Simulation summary

Crystal & Symmetry & Case & Functional & Result & measured \\
\hline
Mo$_3$N$_4$ & Pbcn & - & r2SCAN+rVV10 & magnetic moment per atom 0.00 μB/atom & - \\
epsilon-FeSi & P213 & double counting: fixed, bands: pbesol, kelvin: 600 & PBEsol+DMFT at 600 K with a fixed double counting & smaller of the magnetic-ion shares of the valence and conduction band edge states in DMFT, taken as 0 when no gap exists or a wide band sets it 0.00 % & - \\
wurtzite BN & - & - & DD-r2SCANH & computed band-gap energy 7.41 eV & BN (phase not stated): band gap = 5.9 eV (298 K) \\
MoCu3 & P-1 & no spin & r2SCAN meta-GGA & mass per unit volume 9.41 g cm⁻³; cohesive energy 4.27 eV/atom; DOS at the Fermi level 0.375 per eV per atom & - \\
Mn$_2$CoSi$_3$ & P2$_1$ & - & r2SCAN meta-GGA & mass per unit volume 6.15 g cm⁻³; signed distance to the hull of all other phases (positive above) 28 meV per atom; cohesive energy 4.56 eV/atom; DOS at the Fermi level 0.23 per eV per atom & - \\
NaRuO(AsO$_4$) & C2/c & - & r2SCAN meta-GGA & mass per unit volume 4.85 g cm⁻³; cohesive energy 4.53 eV/atom & - \\
Ti$_3$Nb$_2$Sb & P-3m1 & - & r2SCAN meta-GGA & mass per unit volume 7.02 g cm⁻³; signed distance to the hull of all other phases (positive above) 42 meV per atom; cohesive energy 5.16 eV/atom; DOS at the Fermi level 0.67 per eV per atom & - \\
FeInAsO & P4/nmm & - & r2SCAN meta-GGA & mass per unit volume 6.88 g cm⁻³; cohesive energy 3.80 eV/atom; DOS at the Fermi level 0.136 per eV per atom & - \\
Sr$_3$Y$_2$P$_4$ & Pnma & - & r2SCAN meta-GGA & mass per unit volume 3.68 g cm⁻³; signed distance to the hull of all other phases (positive above) 78 meV per atom; cohesive energy 4.47 eV/atom & - \\
Zn$_2$Ga$_3$Ge$_5$ & P-3m1 & - & r2SCAN meta-GGA & mass per unit volume 5.55 g cm⁻³; signed distance to the hull of all other phases (positive above) 17 meV per atom; cohesive energy 3.07 eV/atom; DOS at the Fermi level 0.13 per eV per atom & - \\
Cr$_2$IrSe$_5$ & C2/c & - & r2SCAN+rVV10 & maximum on-site magnetic moment 2.74 μB; magnetization 0.00 T; absolute DOS spin polarization at E$_F$ 0.00 %; ferromagnetic stabilization energy relative to the lowest competing magnetic order -20 meV per magnetic atom & - \\
ScVMoO$_7$ & P-1 & - & r2SCAN+rVV10 & mean atomic volume 15.1 A^3/atom & - \\
Ba$_3$Mn$_3$Hg$_2$As$_3$ & P4/nmm & - & r2SCAN meta-GGA & mean atomic volume 26.9 A^3/atom & - \\
(100) Y$_4$BiO$_4$I surface & Cmmm & - & r2SCAN meta-GGA & specific surface energy 0.70 J/m2 & - \\
FeAl$_2$O$_4$ & I4$_1$/amd & - & r2SCAN+U+rVV10 & compression modulus 209 GPa & FeAl2O4 (hercinite, Fd-3m): bulk modulus = 210.3 GPa (adiabatic) \\
orthorhombic MgGeN2 & Pna21 & - & HSE06 hybrid DFT & computed minimum vertical gap between the valence and conduction bands 4.18 eV; computed SOC-corrected band gap 4.18 eV & MgGeN2 (Pna21): band gap = 4.28 eV (film, optical transmittance) \\